Simulation summary

Task: estimate the revPBE result for Rh3NdC (space group Pm-3m) (+1.5% biaxial strain in the (001) plane) (remark: doubtful).
Answer: density of states within about 0.2 eV of the Fermi level 0.187 states/eV per atom

Q: What does PBE give for a free-standing 2D crystal of vanadium disulfide (VS2) (remark: doubtful)?
A: The density of states within about 0.2 eV of the Fermi level is 0.591 states/eV per atom.

Task: estimate the LDA result for hafnium ditelluride (HfTe2) (space group P-3m1).
Answer: density of states within about 0.2 eV of the Fermi level 0.314 states/eV per atom

Task: estimate the BLYP result for Ni2PtRuSi4 (space group Pm) (remark: doubtful: it relaxed to a cell whose proportions differ from the given one's by over 8%).
Answer: density of states within about 0.2 eV of the Fermi level 0.417 states/eV per atom

Task: estimate the r²SCAN result for TmCu2In (space group Fm-3m).
Answer: density of states within about 0.2 eV of the Fermi level 2.233 states/eV per atom, mean Fermi velocity 1.296 10⁵ m/s, spin polarisation near the Fermi level -82.68 % and largest spin moment on one atom 1.653 μB

Q: What does PBEsol give for Nb2ZrHfN4 (space group Pmmm) (+0.75% biaxial strain in the (100) plane)?
A: The density of states within about 0.2 eV of the Fermi level is 0.454 states/eV per atom.

Task: estimate the optB88-vdW result for Al6NbTi (space group Cmmm) (-1.5% uniaxial strain along [100]).
Answer: density of states within about 0.2 eV of the Fermi level 0.320 states/eV per atom, energy relative to the unstrained cell 3.061 meV/atom and uniaxial stress, positive in tension -4.279 GPa

Q: What does PBEsol give for Zr5C2N3 (space group C2/m) (+1.5% uniaxial strain along [100], other dimensions held)?
A: The density of states within about 0.2 eV of the Fermi level is 0.280 states/eV per atom, the energy relative to the unstrained cell is 3.994 meV/atom and the uniaxial stress, positive in tension is 7.058 GPa.

Task: estimate the PBEsol result for TaWTi2Si4 (space group Pmm2) (+2% biaxial strain in the (100) plane, other dimensions held).
Answer: density of states within about 0.2 eV of the Fermi level 0.499 states/eV per atom, energy relative to the unstrained cell 14.41 meV/atom and mean in-plane stress, positive in tension 7.626 GPa

Q: What does r²SCAN give for TiW (space group Imma)?
A: The density of states within about 0.2 eV of the Fermi level is 1.099 states/eV per atom and the mean Fermi velocity is 3.502 10⁵ m/s.

Task: estimate the PBEsol+SOC result for YCoGa5 (space group P4/mmm).
Answer: density of states within about 0.2 eV of the Fermi level 0.292 states/eV per atom

Q: What does PBE give for ReMoS4 (space group Cm)?
A: The density of states within about 0.2 eV of the Fermi level is 0.440 states/eV per atom.

Task: estimate the rSCAN result for AlMoN2 (space group P3m1).
Answer: density of states within about 0.2 eV of the Fermi level 0.734 states/eV per atom and mean Fermi velocity 2.365 10⁵ m/s

Q: What does r²SCAN give for Ni2GeSi (space group P21)?
A: The density of states within about 0.2 eV of the Fermi level is 0.336 states/eV per atom.

Task: estimate the PBE result for rocksalt scandium arsenide (space group Fm-3m).
Answer: density of states within about 0.2 eV of the Fermi level 0.136 states/eV per atom, Drude plasma energy (mean over directions) 2.887 eV and resistivity times mean free path, ρλ (mean over directions) 41.94 10⁻¹⁶ Ω m²

Task: estimate the PBEsol result for WPtS4 (space group P-6m2) (-1% biaxial strain in the (0001) plane).
Answer: density of states within about 0.2 eV of the Fermi level 0.553 states/eV per atom

Task: estimate the LDA result for bcc iron (space group Im-3m).
Answer: density of states within about 0.2 eV of the Fermi level 0.975 states/eV per atom, mean Fermi velocity 3.988 10⁵ m/s, spin polarisation near the Fermi level 45.05 % and largest spin moment on one atom 2.182 μB
In experiments on it, the ordered moment is 2.18 μB (for Fe, net of 3d and 4s parts, neutron diffraction).

Task: estimate the PBE result for rock-salt HfN (space group Fm-3m).
Answer: density of states within about 0.2 eV of the Fermi level 0.314 states/eV per atom, mean Fermi velocity 10.65 10⁵ m/s, shear modulus (Hill average) 155.0 GPa, Young's modulus (Hill average) 390.8 GPa, elastic constant C11 593.0 GPa and elastic constant C12 112.0 GPa
Experiment gives it a shear modulus of 174 GPa (rock salt), a Young's modulus of 420 GPa (ceramic, 298 K, 5% porosity), a C11 of 679 GPa (rock salt) and a C12 of 119 GPa (rock salt).

Q: What does PBE give for IrTiO4 (space group Cmmm) (+1.8% shear strain between [010] and [100])?
A: The density of states within about 0.2 eV of the Fermi level is 0.393 states/eV per atom, the energy relative to the unstrained cell is 0.402 meV/atom and the shear stress is 0.647 GPa.

Task: estimate the SCAN result for NbTaN (space group P4/nmm).
Answer: density of states within about 0.2 eV of the Fermi level 0.522 states/eV per atom

Q: What does PBEsol give for Cu2AgCo2 (space group R-3m)?
A: The density of states within about 0.2 eV of the Fermi level is 0.556 states/eV per atom, the spin polarisation near the Fermi level is -45.45 % and the largest spin moment on one atom is 1.614 μB.

Q: What does WC give for a free-standing 2D crystal of SnPbNF (remark: doubtful: it relaxed to a cell whose proportions differ from the given one's by over 8%)?
A: The density of states within about 0.2 eV of the Fermi level is 0.498 states/eV per atom.

Task: estimate the MS2 result for WSbF (space group P-6m2) (at 1 GPa).
Answer: density of states within about 0.2 eV of the Fermi level 1.008 states/eV per atom

Task: estimate the PBE result for nickel phosphorus trisulfide (NiPS3) (space group C2/m) (remark: not the ground state).
Answer: density of states within about 0.2 eV of the Fermi level 0.273 states/eV per atom, spin polarisation near the Fermi level -1.93 % and largest spin moment on one atom 1.216 μB
Experimentally, it has an ordered moment of 1.05 μB (monoclinic layered honeycomb, for Ni, quoted from earlier experiment).

Q: What does PBEsol give for GaFe3 (space group Pm-3m) (on the lattice of Fe3Si)?
A: The density of states within about 0.2 eV of the Fermi level is 0.656 states/eV per atom, the mean Fermi velocity is 2.651 10⁵ m/s, the spin polarisation near the Fermi level is 11.77 % and the largest spin moment on one atom is 2.180 μB.
When unstrained GaFe3 (Fm-3m) is measured, the ordered moment is 2.5 μB (for Fe).

Task: estimate the SCAN result for W3GeSi5 (space group Fmm2) (remark: doubtful).
Answer: density of states within about 0.2 eV of the Fermi level 0.070 states/eV per atom

Q: What does LDA give for Pb2SiGe3 (space group Cm) (+2.4% uniaxial strain along [001])?
A: The density of states within about 0.2 eV of the Fermi level is 0.071 states/eV per atom, the energy relative to the unstrained cell is 3.224 meV/atom and the uniaxial stress, positive in tension is 1.638 GPa.

Task: estimate the PBE result for CdMg3 (space group P63/mmc) (remark: doubtful).
Answer: density of states within about 0.2 eV of the Fermi level 0.312 states/eV per atom

Q: What does PBE give for Ru2CaSrO6 (space group Amm2) (-1% uniaxial strain along [010])?
A: The density of states within about 0.2 eV of the Fermi level is 0.654 states/eV per atom.

Q: What does PBEsol give for CoFe3B2 (space group Fmm2)?
A: The density of states within about 0.2 eV of the Fermi level is 0.734 states/eV per atom, the spin polarisation near the Fermi level is -19.79 % and the largest spin moment on one atom is 2.033 μB.

Q: What does PW91 give for SrMnPb2 (space group I4/mmm) (remark: not the ground state)?
A: The density of states within about 0.2 eV of the Fermi level is 0.794 states/eV per atom, the spin polarisation near the Fermi level is -15.29 % and the largest spin moment on one atom is 3.835 μB.

Task: estimate the PBEsol+D3(BJ) result for lanthanum hexaboride (LaB6) (space group Pm-3m) (+1.5% uniaxial strain along [001]).
Answer: density of states within about 0.2 eV of the Fermi level 0.126 states/eV per atom, energy relative to the unstrained cell 3.353 meV/atom and uniaxial stress, positive in tension 7.293 GPa